DFT results

α-lithia (-1.6% (111) biaxial strain) was studied in MACE-MPA-0+D3(BJ) (machine-learned potential), where its mean atomic volume equals 7.8 Å³/atom. In the lab, unstrained Li2O (Fm-3m) shows a volume of 8.26 Å³/atom (diffraction). Within revPBE, LaAg (space group Pm3̄m) is found to have a mean atomic volume of 28.5 Å³/atom. In the lab, it shows a volume of 26.58 Å³/atom (diffraction). Within MACE-MPA-0 (machine-learned potential), BaCa₂PbO (space group P4/mmm) is found to have a mean atomic volume of 27.4 Å³/atom. Within PBE+D3, Ga3P2As (space group P3m1) is found to have a mean atomic volume of 21.5 Å³/atom. TaWN₂ (space group P6̄m2) was studied in PBE, where its mean atomic volume equals 10.6 Å³/atom. GaAl4P3As2 (space group Imm2) (+1% biaxial strain in the (001) plane) was studied in CHGNet 0.3.0 (machine-learned potential), where its mean atomic volume equals 21.9 Å³/atom. Within rigid-ion Morse (force field), GeSi₂O₆ (space group C2) is found to have a mean atomic volume of 13.7 Å³/atom. Within PBEsol, NbZrTa₂Si₈ (space group Amm2) is found to have a mean atomic volume of 15.1 Å³/atom. Within LDA, InGaAlSb₃ (space group Cm) is found to have a mean atomic volume of 29.8 Å³/atom. TiIr₃O₈ (space group Cmmm) (uniaxial strain ∥ [001]: -2%) was studied in PBE, where its mean atomic volume equals 10.8 Å³/atom. Within PET-OMat-S+D3(BJ) (machine-learned potential), CuInF₄ (space group C2/m) (-0.8% (001) biaxial strain) is found to have a mean atomic volume of 14.2 Å³/atom. α-CsPbI3 (space group Pm-3m) was studied in PBE, where its mean atomic volume equals 52.6 Å³/atom. In the lab, CsPbI3 (Pnma) shows a volume of 44.39 Å³/atom (293 K, diffraction). Within rev-vdW-DF2, Pb2SSe (space group Amm2) is found to have a mean atomic volume of 27.3 Å³/atom. Within PET-OMat-S (machine-learned potential), GeSi4 (space group R3m) is found to have a mean atomic volume of 21.0 Å³/atom. Within Stillinger-Weber (force field), Zn₅Se₂Te₃ (space group I4̄m2) is found to have a mean atomic volume of 26.2 Å³/atom. Within MACE-MPA-0 (machine-learned potential), AgMn₂InTe₄ (space group I4̄2m) is found to have a mean atomic volume of 33.7 Å³/atom. NaLaZr₂O₆ (space group Pmma) (+1.2% (010) biaxial strain) was studied in PBE, where its mean atomic volume equals 14.0 Å³/atom. Within PET-MAD-S 1.6+D3(BJ) (machine-learned potential), 2H-copper indium oxide (-0.8% (112̄0) biaxial strain) is found to have a mean atomic volume of 13.4 Å³/atom. In experiments on unstrained CuInO2 (R-3m), the volume is 13.60 Å³/atom (diffraction). Within PBEsol, Ti2HgN2 (space group P4mm) (at 5 GPa) is found to have a mean atomic volume of 15.2 Å³/atom. Within CHGNet 0.3.0+D3(BJ) (machine-learned potential), As2Se3 (space group C2/m) (-1% uniaxial strain along [001]) (remark: doubtful: it relaxed to a cell whose proportions differ from the given one's by over 8%) is found to have a mean atomic volume of 22.8 Å³/atom. Experiment gives unstrained As2Se3 (C2/m) a volume of 23.13 Å³/atom (diffraction). Au₂HgSn (space group P6̄m2) (under 0.5 GPa) was studied in MACE-MPA-0 (machine-learned potential), where its mean atomic volume equals 23.7 Å³/atom. Within PBE, TlInBi₂F₈ (space group Cm) (uniaxial strain ∥ [100]: +1%) is found to have a mean atomic volume of 22.4 Å³/atom. Within PBEsol, anti-NiAs-type niobium mononitride (NiAs-type starting geometry) is found to have a mean atomic volume of 10.7 Å³/atom. In the lab, it shows a volume of 10.55 Å³/atom (diffraction). PdCu₇In₄ (space group P3̄m1) was studied in PBEsol, where its mean atomic volume equals 14.7 Å³/atom.